Simulation summary

formula, symmetry, case, measured, method, remark, result
PtNi, R-3m, moments aligned ferromagnetically, "Ni0.5Pt0.5 (alloy, Fm-3m): ordered moment = 0.28 μB (for Ni, magnetic diffuse neutron scattering)", PBEsol, -, electronic density of states near the Fermi level (within about 0.4 eV) 1.428 states/eV per atom; degree of spin polarisation around EF -48.59 %; largest atomic spin magnetic moment 0.747 μ_B
Cd5Se4Te, R3m, -, "CdSe0.8Te0.2 (alloy, P63mc): band gap = 1.56 eV (film, optical absorption)", HSE06, -, calculated bandgap energy 0.90 eV
C6H11NSe5, P1, P = 4 GPa, -, CHGNet 0.3.0+D3(BJ) (machine-learned potential), -, atomic volume 10.0 A^3/atom
kesterite-type Cu2ZnGeSe4, -, -, "band gap = 1.38 eV (powder, diffuse reflectance)", PBEsol, -, calculated bandgap energy 0.00 eV
CO2, P4_2/mnm, P = 2 GPa, "CO2 (alpha-CO2 (cubic), Pa-3): highest zone-centre phonon = 2344 cm⁻¹ (film, 65 K, infrared transmission spectroscopy)", rev-vdW-DF2, without LO-TO splitting, highest Γ-point phonon frequency 2276 cm⁻¹
IrTl2AsO8, Cmmm, -, -, r2SCAN, -, electronic density of states near the Fermi level (within about 0.4 eV) 0.137 states/eV per atom; degree of spin polarisation around EF 26.77 %; largest atomic spin magnetic moment 0.988 μ_B
Nb6ZnBi2, P-62m, -, -, PBEsol, -, electronic density of states near the Fermi level (within about 0.2 eV) 0.700 states/eV per atom; Hill-averaged shear modulus GH 48.40 GPa; VRH-averaged elastic modulus E 130.5 GPa; elastic stiffness constant C11 210.6 GPa; elastic stiffness constant C12 129.2 GPa; elastic stiffness constant C13 102.8 GPa
Mn2N, Pnnm, "biaxially strained by +2% in the (001) plane, cell otherwise fixed", -, WC, -, magnetization M 1.50 Bohr magnetons per atom
ZrHf3N4, Cmmm, -, -, MACE-MPA-0 (machine-learned potential), -, Hill-averaged shear modulus GH 129.2 GPa; VRH-averaged elastic modulus E 334.8 GPa; Hill-averaged Poisson ratio 0.295; polycrystalline longitudinal sound velocity 6.083 km s⁻¹; polycrystalline transverse sound velocity 3.280 km s⁻¹; Debye temperature from elastic constants 478.9 K
Nb2Mo3Se10, Cm, P = 1 GPa, -, r²SCAN+D3(BJ), -, cell length a 12.75 angstrom; b lattice parameter 3.355 angstrom; unit-cell edge length c 14.95 angstrom; volumetric mass density 6.827 g/cm3; mean distance to the closest neighbouring atom 2.538 angstrom; smallest first-neighbour distance of molybdenum 2.513 angstrom
K2Ge2Br4ICl, Pm, -, -, SCAN, -, atomic volume 34.2 A^3/atom
InGa3P3Sb, P3m1, -, -, PBEsol, -, atomic volume 23.4 A^3/atom